In experiments on unstrained LaIn3 (AuCu3 type, Pm-3m), the band gap is 0 eV (a metal, no gap). At the DFT (PBEsol) level, LaIn3 (Pm-3m) (fixed CaIn3 cell) shows a calculated energy gap of 0.00 eV.

In the lab, C4H5NO3 (P212121) at ambient pressure shows a volume of 9.41 Å³/atom (133 K, diffraction). According to SevenNet-0+D3(BJ) (machine-learned potential), C4H5NO3 (P212121) (at a pressure of 4 GPa) has a volume per atom of 7.7 A^3/atom.